Simulation summary

Task: estimate the PBEsol result for rhombohedral GaAlAsN (R3m).
Answer: volume 16.2 Å³/atom

Task: estimate the PBEsol result for tetragonal barium lutetium oxide (Ba₃Lu₂O₆) (I4/mmm).
Answer: volume 17.6 Å³/atom

Task: estimate the PBEsol result for Ti2Hg (I4/mmm).
Answer: volume 17.5 Å³/atom

Task: estimate the optB88-vdW result for orthorhombic W-Al-Ni compound W₂AlNi (Pmm2).
Answer: volume 14.6 Å³/atom

Task: estimate the SevenNet-l3i5 (machine-learned potential) result for triclinic silver manganese aluminum telluride (AgMnAlTe₃) (P1).
Answer: volume 31.5 Å³/atom

Task: estimate the r²SCAN+rVV10 result for L12 VPd₃.
Answer: volume 14.4 Å³/atom
In the lab, VPd3 (I4/mmm) shows a volume of 14.34 Å³/atom (diffraction).

Task: estimate the PBEsol result for Zr2AgIn (Cmmm).
Answer: volume 20.1 Å³/atom

Task: estimate the PBEsol result for monoclinic NaO₂F₂ (C2/m).
Answer: volume 13.2 Å³/atom